Within DFT-PBEsol, antifluorite lithium sulphide is found to have a hole effective mass m_h* harmonically averaged over directions of 0.699 m0, a modulus of rigidity (Hill average) of 33.62 GPa, a Young's modulus E in the Hill approximation of 79.66 GPa, an elastic modulus C11 of 85.86 GPa and an elastic modulus C12 of 20.23 GPa.
rock-salt CdTe (space group Fm-3m) was studied in DFT (LDA), where its DOS within ~0.2 eV of E_F equals 0.451 states/eV per atom and its avg. Fermi velocity v_F equals 6.022 10⁵ m/s.
Within DFT-PBEsol, TaHf2C2N (space group #164) is found to have a V/N of 11.5 Å3/atom.
Within DFT-PBEsol, AlBN2 (space group #115) is found to have an elastic modulus C33 of 515.7 GPa, an elastic modulus C44 of 212.2 GPa, a Poisson's ratio (Voigt–Reuss–Hill average) of 0.227, a Vickers hardness (empirical model) of 26.92 GPa, a polycrystalline longitudinal sound velocity of 12.22 km s⁻¹ and a shear sound speed (polycrystalline) of 7.256 km s⁻¹.
Within DFT (LDA), TiCu2Al (space group Fm-3m) is found to have a V/N of 12.8 Å3/atom. Experiment gives it a volume of 13.66 Å³/atom (diffraction).
AlYN2 (space group #156) was studied in DFT-PBE, where its hole effective mass m_h* harmonically averaged over directions equals 1.951 m0.
Within DFT-PBEsol, TaWMoP3 (space group P3m1) is found to have a mass density of 10.50 g/cc, a mean nearest-neighbour distance of 2.456 Å, an a-axis length of 3.229 Å, a cell length c of 9.693 Å and an avg. NN distance at the W site (6 neighbors) of 2.451 Å.
VZrCSi (space group P4/mmm) was studied in DFT-PBEsol, where its formation energy per atom equals -0.18 eV per atom.
Within SCAN, ilmenite-type magnesium metagermanate (remark: doubtful: it includes the strain energy of another functional's geometry) is found to have a formation energy per atom of -2.41 eV per atom. In the lab, MgGeO3 (phase not stated) shows a formation enthalpy of -1208.3 kJ/mol (298 K).
SiGe (space group #166) was studied in DFT-r2SCAN, where its V/N equals 21.4 Å3/atom.
Within DFT-r2SCAN, MoTaC2 (space group #164) is found to have a V/N of 11.1 Å3/atom.
PtZrGe (space group #216) (-2% uniaxial strain along [110]) was studied in HSE06@PBE, where its calculated energy gap equals 1.27 eV.
K (space group Im-3m) was studied in rSCAN, where its calculated energy gap equals 0.00 eV. In the lab, it shows a band gap of 0 eV (a metal, no gap).
Within HSE06@PBE, rock-salt calcium telluride (at 0.5 GPa) is found to have a calculated energy gap of 2.28 eV. Measurements on CaTe (Fm-3m) at ambient pressure find an optical gap of 4.1 eV.
Within DFT (LDA), rock-salt calcium sulphide (space group #225) (at 4 GPa) is found to have a V/N of 20.7 Å3/atom. As measured, CaS (Fm-3m) at ambient pressure has a volume of 23.03 Å³/atom (diffraction).
Within DFT-r2SCAN, HfRh3 (space group Pm-3m) is found to have a resistivity ρ at 300 K of 11.4 micro-ohm cm.
Within DFT-PBEsol, SnGaSrH (space group #156) (-0.8% biaxial strain in the (0001) plane) is found to have a V/N of 21.0 Å3/atom. When unstrained SnGaSrH (P3m1) is measured, the volume is 22.59 Å³/atom (diffraction).
Within DFT-PBE, AlGa2P3 (space group #156) is found to have a calculated energy gap of 1.68 eV.
Within AM05, cubic rhenium trioxide (-3% biaxial strain in the (111) plane) is found to have a V/N of 12.8 Å3/atom. In experiments on unstrained ReO3 (Pm-3m), the volume is 13.02 Å³/atom (diffraction).
Within DFT-r2SCAN, AuIn2 (space group Fm-3m) (+1.6% biaxial strain in the (001) plane, other dimensions held) is found to have a resistivity ρ at 300 K of 9.1 micro-ohm cm. In the lab, unstrained AuIn2 (Fm-3m) shows a resistivity of 6.3 μΩ cm (273 K).
Within PBE0@PBE, HgBaO2 (space group #166) (-1.5% biaxial strain in the (0001) plane, other dimensions held) is found to have a calculated energy gap of 4.67 eV.
ZnBeS2 (space group #115) (-2.4% uniaxial strain along [100]) was studied in DFT-PBEsol, where its cell length c equals 5.216 Å, its mass density equals 3.507 g/cc, its mean nearest-neighbour distance equals 2.158 Å, its minimum first-shell coordination distance d_min of Zn equals 2.288 Å, its longest Zn–X distance (X = first-shell neighbor) equals 2.294 Å and its mean strain normal to the load axis equals 0.609 %.
diamond-cubic Ge (space group Fd-3m) (at 4 GPa) was studied in GFN1-xTB (tight binding), where its calculated energy gap equals 0.00 eV.
Within r2SCAN+rVV10, 3R-tungsten disulphide is found to have a calculated E_g^dir of 1.988 eV. When WS2 (R3m) is measured, the smallest direct gap is 2.06 eV (3R, 77 K, A exciton transition energy, exciton binding not added).